Computed values

## HCrO2 (Cc)
DFT-HSE06 results
computed widest band gap in the vicinity of the Fermi level: 4.569 eV
computed HOMO-LUMO energy gap ΔEHL: 4.569 eV
highest spin moment of any atom: 2.585 Bohr magnetons
measured: HCrO2 (phase not stated): optical gap 3.0 eV (n-type inner layer of passive film on Cr, pH 8.5 buffer, photocurrent spectroscopy)

## tetragonal CuZn2AlS4 (I-42m, tetragonal), substitutional germanium impurity at the aluminum site (Ge_{Al}), 1 in 5
DFT-HSE06 results
remark: doubtful
computed widest band gap in the vicinity of the Fermi level: 1.163 eV

## CaB2SiO6 (R-3)
DFT-HSE06 results
computed widest band gap in the vicinity of the Fermi level: 7.820 eV
computed HOMO-LUMO energy gap ΔEHL: 7.820 eV

## triclinic Cd2Hg8S5Se5 (P1, triclinic), substitutional chlorine impurity at the selenium site (Cl_{Se}) (site 2 of 5), 1 in 10
DFT-HSE06 results
computed widest band gap in the vicinity of the Fermi level: 0.288 eV
computed HOMO-LUMO energy gap ΔEHL: 0.000 eV

## LiZnBO3 (P-1)
mTASK results
computed widest band gap in the vicinity of the Fermi level: 5.818 eV
computed HOMO-LUMO energy gap ΔEHL: 5.818 eV

## spinel Mg2GeO4, substitutional hydrogen impurity at the oxygen site (H_{O}), 1 in 32
DFT-HSE06 results
computed widest band gap in the vicinity of the Fermi level: 2.796 eV
computed HOMO-LUMO energy gap ΔEHL: 1.858 eV
total spin moment per cell: 1 Bohr magnetons
highest spin moment of any atom: 0.166 Bohr magnetons
measured: Mg2GeO4 (spinel, Fd-3m): optical gap 5.1 eV (film, spectroscopic ellipsometry)

## monoclinic ordered MoS1.75Te0.25 (Cm, monoclinic)
HLE16 results
computed widest band gap in the vicinity of the Fermi level: 0.627 eV
computed HOMO-LUMO energy gap ΔEHL: 0.627 eV

## M'-LuTaO4 (P2/c), In substituting for Lu, 1 in 4
DD-r2SCANH results
computed widest band gap in the vicinity of the Fermi level: 6.277 eV
computed HOMO-LUMO energy gap ΔEHL: 6.277 eV

## trigonal SrHfV2O8 (P-3m1, trigonal)
r2SCAN+D3(BJ)-ATM results
computed widest band gap in the vicinity of the Fermi level: 3.552 eV
computed HOMO-LUMO energy gap ΔEHL: 3.552 eV

## triclinic K2AsHF6 (P1, triclinic), neutral fluorine vacancy (V_{F}) (site 4 of 6), 30-atom cell
DSH results
remark: doubtful
computed widest band gap in the vicinity of the Fermi level: 5.607 eV

## SrSeO4 (P21/c)
DFT-HSE06 results
computed widest band gap in the vicinity of the Fermi level: 6.065 eV
computed HOMO-LUMO energy gap ΔEHL: 6.065 eV

## trigonal Li2HfBr6 (P-31m, trigonal), neutral fluorine interstitial (F_{i}), 27-atom cell
rev-vdW-DF2 results
computed widest band gap in the vicinity of the Fermi level: 2.345 eV
computed HOMO-LUMO energy gap ΔEHL: 0.466 eV

## wolframite-type ScNbO4 (P2/c), In substituting for Nb, 1 in 4
GW (G0W0 from r2SCAN) results
computed widest band gap in the vicinity of the Fermi level: 3.488 eV
computed HOMO-LUMO energy gap ΔEHL: 0.903 eV
measured: undoped ScNbO4 (monoclinic wolframite-type, P2/c): band gap 4.8 eV (powder, UV-vis diffuse reflectance)

## Li2TeI6, neutral lithium on the tellurium site (Li_{Te}) in a sheet, 63-atom cell
DFT (LDA) results
computed widest band gap in the vicinity of the Fermi level: 1.679 eV
computed HOMO-LUMO energy gap ΔEHL: 0.000 eV

## trigonal TiSi3O8 (P3, trigonal)
DFT-PBEsol results
computed widest band gap in the vicinity of the Fermi level: 4.334 eV
computed HOMO-LUMO energy gap ΔEHL: 4.334 eV

## monoclinic CsSiP2O7F (P21, monoclinic), substitutional antimony impurity at the phosphorus site (Sb_{P}) (site 2 of 2), 1 in 8
DFT-r2SCAN results
remark: doubtful: the cell isn't fully relaxed
computed widest band gap in the vicinity of the Fermi level: 4.049 eV
computed HOMO-LUMO energy gap ΔEHL: 4.049 eV